{"compound": "tetragonal PdNiSn2", "space_group": "No. 99", "method": "LAK", "density of states within about 0.2 eV of the Fermi level [states/eV per atom]": 0.337, "mean Fermi velocity [10⁵ m/s]": 6.744}
{"compound": "Co2AgAl", "space_group": "P4/mmm", "system": "on the lattice of Co2CuAl", "method": "PBEsol+DMFT", "largest lasting moment of a d shell in the paramagnet [μB]": 0.555, "largest instantaneous moment of a d shell [μB]": 1.448, "mass enhancement of the quasiparticles": 1.939}
{"compound": "CdI2-type SiS2", "space_group": "No. 164", "method": "PET-OMat-S+D3(BJ) (machine-learned potential)", "volume [Å³/atom]": 18.0, "observed": "SiS2 (I-42d): volume = 21.34 Å³/atom (diffraction)"}
{"compound": "Ti3Se4Te2", "space_group": "C2/m", "method": "rev-vdW-DF2", "density of states within about 0.2 eV of the Fermi level [states/eV per atom]": 0.415}
{"compound": "orthorhombic CH3SiNO", "space_group": "No. 62", "system": "external pressure of 2 GPa", "method": "r2SCAN+D3(BJ)", "longest distance from N to its first shell of neighbours [Å]": 1.191, "change in volume [%]": -12.41}
{"compound": "rhombohedral MgNiSn2O6", "space_group": "No. 146", "system": "FM ordering", "method": "DFT (PBEsol)", "largest spin moment on one atom [μB]": 1.570}
{"compound": "C18H10Cl2N2O4", "space_group": "P21/c", "method": "SCAN+rVV10", "theoretical band gap [eV]": 0.31}
{"compound": "CsCl-type PdIn", "system": "+3% (111) biaxial strain", "method": "vdW-DF-cx", "volume [Å³/atom]": 18.1}
{"compound": "Lu6P3As2Bi", "space_group": "C2/m", "method": "DFT (PBEsol)", "theoretical band gap [eV]": 0.00}
{"compound": "trigonal Pb3ZnS2Se2", "space_group": "No. 156", "method": "DFT (r2SCAN)", "hole mass (harmonic mean over directions) [m_e]": 0.634}
{"compound": "tetragonal Ba2Pb4HfO8", "space_group": "No. 139", "system": "external pressure of 3 GPa", "method": "SG4", "volume [Å³/atom]": 17.9}
{"compound": "orthorhombic La3Cu", "space_group": "No. 62", "system": "+0.75% (001) biaxial strain", "method": "PET-MAD-S 1.6 (machine-learned potential)", "energy relative to the unstrained cell [meV/atom]": 0.475, "mean in-plane stress, positive in tension [GPa]": 0.339}
{"compound": "Mg2SnSe4", "space_group": "Fd-3m", "method": "hybrid DFT (HSE06)", "energy of formation [eV/atom]": -0.93}
{"compound": "ScPS4", "space_group": "P-1", "method": "rMS-RPBEl", "mean electron mass [m_e]": 1.02}
{"compound": "triclinic PSnF7", "space_group": "No. 2", "method": "B3LYP", "theoretical smallest direct gap [eV]": 6.762}
{"compound": "HfNbSe2Te2", "space_group": "C2/m", "method": "rev-vdW-DF2", "volume [Å³/atom]": 25.6}